First-principles data

With MS1, we obtain for CdNbF₆ (Fm-3m, cubic) (remark: doubtful: the average over energy may be far from the value at the Fermi level itself, and can even change the other way) a density of states within about 0.2 eV of the Fermi level of 1.968 states/eV per atom.
Calculations on Al₂Si₂O₇ (P2₁/m, monoclinic) with AM05 yield a mean electron effective mass of 0.43 m_e.
Calculations on MgMnFe₂N (P4/mmm, tetragonal) with PBEsol+DMFT yield a calculated band gap of 0.00 eV.
Calculations on Ba₄As₂S (Fd-3m, cubic) with PBE0 yield a calculated smallest direct gap of 2.174 eV.
Calculations on LiRhSe2 (P-3m1) with PET-OMAD-S (machine-learned potential) (remark: without LO-TO splitting) yield a highest zone-center phonon frequency of 307 cm-1.
With SevenNet-0 (machine-learned potential), we obtain for CuGaO₂ (Fdd2, orthorhombic) a volume of 12.1 Å³/atom. When CuGaO2 (R-3m) is measured, the volume is 11.32 Å³/atom (diffraction).
Calculations on Nb₃CrN₄ (R-3m, rhombohedral) (keeping the Hf₃CrN₄ lattice) with LDA (remark: doubtful) yield a net magnetic moment of 0.26 μB/atom.
Calculations on KDyTe₂ (R-3m, rhombohedral) with GGA-PBEsol yield a lowest optical phonon at the zone centre (negative if imaginary) of 88.84 cm⁻¹.
With rev-vdW-DF2, we obtain for Mo₂VTe₆ (C2/m, monoclinic) a lattice constant a of 17.47 Å, a lattice constant b of 3.452 Å, a lattice constant c of 8.107 Å, a density of 7.203 g/cm³, a mean distance to the nearest neighbour of 2.709 Å and a β of the conventional cell of 108.0 °.
With vdW-DF3-opt2, we obtain for Ga₅Al₃Te₃Se₅ (P3m1, trigonal) a calculated smallest direct gap of 0.480 eV.
Calculations on Ba₂AuNiSb₂ (P-6m2, hexagonal) with WC yield a density of states within about 0.2 eV of the Fermi level of 0.642 states/eV per atom.
With LDA, we obtain for C₂₈H₂₆N₄S₄ (P-1, triclinic) (1.5 GPa) (remark: doubtful: the cell isn't fully relaxed) a volume of 8.6 Å³/atom. As measured, C28H26N4S4 (P-1) at ambient pressure has a volume of 10.55 Å³/atom (133 K, diffraction).